| crystal | symmetry | system | theory | remark | result | experiment |
|---|---|---|---|---|---|---|
| CoNi2TiAl4 | Pmmm, no. 47 | - | PBEsol | - | density of states within about 0.2 eV of the Fermi energy 0.670 states/eV per atom | - |
| HfSnSe4 | - | sheet, +2% uniaxial strain along the shortest lattice vector | LDA | - | density of states within about 0.2 eV of the Fermi energy 0.231 states/eV per atom | - |
| Sn2CdZnO4 | P4/mmm, no. 123 | - | PBEsol | - | density of states within about 0.2 eV of the Fermi energy 0.175 states/eV per atom; G_VRH 35.74 GPa; polycrystalline Young's modulus (Hill) 97.94 GPa; second-order elastic constant C11 183.2 GPa; second-order elastic constant C12 95.62 GPa; second-order elastic constant C13 95.25 GPa | - |
| Mn2Ir3Pt3B2 | P4mm, no. 99 | - | r²SCAN | - | density of states within about 0.2 eV of the Fermi energy 0.380 states/eV per atom; spin polarization near the Fermi level 10.29 %; largest local spin magnetic moment μ_spin 4.437 Bohr magnetons | - |
| LaPt2Si | R-3m, no. 166 | +1% uniaxial deformation along [11-20] | PBEsol | - | density of states within about 0.2 eV of the Fermi energy 0.443 states/eV per atom; Fermi velocity averaged over the Fermi surface 6.292 10⁵ m/s; strain energy per atom 0.765 meV/atom; uniaxial stress (+ tensile, − compressive) 1.340 GPa | - |
| SbAgSn2Al2 | P-6m2, no. 187 | - | PBE+D3 | doubtful | density of states within about 0.2 eV of the Fermi energy 0.341 states/eV per atom | - |
| HfMoN2 | P-3m1 | - | PBE | - | density of states within about 0.2 eV of the Fermi energy 0.264 states/eV per atom; Fermi velocity averaged over the Fermi surface 3.934 10⁵ m/s | - |
| Zn2PbBi | Pm, no. 6 | - | PBE | - | density of states within about 0.2 eV of the Fermi energy 0.412 states/eV per atom; Fermi velocity averaged over the Fermi surface 9.398 10⁵ m/s | - |
| PbGeCTe | - | sheet, in-plane strain: -1%, biaxial | LDA | doubtful | density of states within about 0.2 eV of the Fermi energy 0.200 states/eV per atom | - |
| W | - | - | r²SCAN | - | density of states within about 0.2 eV of the Fermi energy 0.390 states/eV per atom; Fermi velocity averaged over the Fermi surface 8.567 10⁵ m/s | - |
| SnHgSeTe | Pm, no. 6 | -1.6% isotropic strain within the (100) plane | rVV10 | doubtful: the k-mesh, or the interpolation on it, may be too coarse | density of states within about 0.2 eV of the Fermi energy 0.417 states/eV per atom | - |
| Sn2Si3CGe4 | R3m, no. 160 | -1.5% isotropic strain within the (0001) plane | PBEsol | - | density of states within about 0.2 eV of the Fermi energy 0.111 states/eV per atom; strain energy per atom 4.927 meV/atom; ⟨σ∥⟩ (tension positive) -2.480 GPa | - |
| tetragonal ZrAl3 | - | +1% isotropic strain within the (001) plane | PBEsol | - | density of states within about 0.2 eV of the Fermi energy 0.278 states/eV per atom; strain energy per atom 2.805 meV/atom; ⟨σ∥⟩ (tension positive) 2.517 GPa | - |
| IrCo | R-3m | - | PBEsol | not the ground state | density of states within about 0.2 eV of the Fermi energy 1.313 states/eV per atom; Fermi velocity averaged over the Fermi surface 4.145 10⁵ m/s; spin polarization near the Fermi level -13.83 %; largest local spin magnetic moment μ_spin 1.573 Bohr magnetons | - |
| InPGe | P63/mmc, no. 194 | - | PBE | doubtful: it relaxed to a cell whose proportions differ from the given one's by over 8% | density of states within about 0.2 eV of the Fermi energy 0.412 states/eV per atom | - |
| Pb2CGe | P-4m2, no. 115 | - | PBE+D3(BJ) | - | density of states within about 0.2 eV of the Fermi energy 0.286 states/eV per atom | - |
| Hf4Mo2BN | P-3m1 | - | r²SCAN | - | density of states within about 0.2 eV of the Fermi energy 0.897 states/eV per atom | - |
| BaSrRuHfO6 | F-43m, no. 216 | - | PBEsol | - | density of states within about 0.2 eV of the Fermi energy 0.273 states/eV per atom; spin polarization near the Fermi level -90.05 %; largest local spin magnetic moment μ_spin 1.376 Bohr magnetons | - |
| MnFe3Pt2Pd2 | Pmmm, no. 47 | -2.4% uniaxial deformation along [100] | PBEsol | - | density of states within about 0.2 eV of the Fermi energy 1.066 states/eV per atom; spin polarization near the Fermi level -38.72 %; largest local spin magnetic moment μ_spin 3.117 Bohr magnetons | - |
| NaAg4Sb2 | R-3m | - | PBEsol | - | density of states within about 0.2 eV of the Fermi energy 0.285 states/eV per atom | - |
| Cu3Au-type Pt3Sn | - | - | PBEsol | - | density of states within about 0.2 eV of the Fermi energy 0.295 states/eV per atom; Fermi velocity averaged over the Fermi surface 3.118 10⁵ m/s; melting temperature 1472 K | melting point 1675 K (polycrystal, differential thermal analysis) |
| Pd4Sn2Si3 | Amm2, no. 38 | - | r²SCAN | - | density of states within about 0.2 eV of the Fermi energy 0.388 states/eV per atom | - |
| TaNbVN3 | P-6 | +3% biaxial strain in the (11-20) plane, other dimensions held | PBE | doubtful | density of states within about 0.2 eV of the Fermi energy 0.212 states/eV per atom | - |
| SnZnTe2 | I4/mcm, no. 140 | - | PBEsol | - | density of states within about 0.2 eV of the Fermi energy 0.450 states/eV per atom | - |